Computed values

Measurements on GeO2 (rutile, P42/mnm) at ambient pressure find a band gap of 4.68 eV (10 K, optical absorption). We ran r2SCANh on argutite (GeO2) (at 10 GPa) and found that its calculated minimum direct energy gap is 3.831 eV.